Simulation summary

Formula & Space group & Case & expt. & Theory & Depth of the valence band maximum below the vacuum level in semilocal DFT [eV] & Electron affinity E_ea calculated with a semilocal XC functional [eV] \\
\hline
CaSnO3 & R-3 & (01-12) surface & CaSnO3 (Pnma): ionisation energy 8.207 eV (film, 17 nm, in situ UPS) & r²SCAN & 6.17 & 2.33 \\